Calculated properties

Pt3Cd3Sn2 in Pm was studied in MACE-MPA-0 (machine-learned potential) (remark: doubtful: it relaxed to a cell whose proportions differ from the given one's by over 8%; without LO-TO splitting), where its highest optical phonon frequency at Γ equals 170 1/cm. ZrTiS$_2$Se$_2$ in P3m1, no. 156 was studied in DFT (LDA) (remark: without LO-TO splitting), where its highest optical phonon frequency at Γ equals 344 1/cm. Within DFT (PBEsol), SnSiO4 in F-43m (remark: without LO-TO splitting) is found to have a highest optical phonon frequency at Γ of 1080 1/cm. Within revPBE+D3(BJ), LiBSe$_2$ in P3m1, no. 156 ((0001) in-plane biaxial strain of +3%) (remark: without LO-TO splitting) is found to have a highest optical phonon frequency at Γ of 766 1/cm. Within DFT (PBEsol), InBeN in Cmce, no. 64 (remark: without LO-TO splitting) is found to have a highest optical phonon frequency at Γ of 1038 1/cm. Within DFT (PBE), YScGaN$_3$ in P3m1, no. 156 ((0001) in-plane biaxial strain of -3%) (remark: without LO-TO splitting) is found to have a highest optical phonon frequency at Γ of 632 1/cm. Within GFN1-xTB (tight binding), AgC$_{12}$ in P6/mmm, no. 191 (remark: without LO-TO splitting) is found to have a highest optical phonon frequency at Γ of 1496 1/cm. Within PET-OMat-S (machine-learned potential), Ni$_5$AgSn$_2$ in Amm2, no. 38 (remark: without LO-TO splitting) is found to have a highest optical phonon frequency at Γ of 242 1/cm. Within Tersoff (force field), 4H-SiC in P63mc (-1% uniaxial strain along [11-20]) (remark: without LO-TO splitting) is found to have a highest optical phonon frequency at Γ of 990 1/cm. In the lab, unstrained SiC (3C (zinc blende), F-43m) shows a highest zone-centre phonon of 797.5 cm⁻¹ (292 K, FTIR reflectance). Sn$_2$GeSi in P3m1, no. 156 was studied in PET-OMat-S (machine-learned potential) (remark: without LO-TO splitting), where its highest optical phonon frequency at Γ equals 321 1/cm. Within MACE-MPA-0 (machine-learned potential), Ta$_2$RuCN$_2$ in Cm, no. 8 (remark: without LO-TO splitting) is found to have a highest optical phonon frequency at Γ of 463 1/cm. CdZn$_3$SSe$_3$ in R3m, no. 160 was studied in DFT (PBEsol) (remark: without LO-TO splitting), where its highest optical phonon frequency at Γ equals 281 1/cm.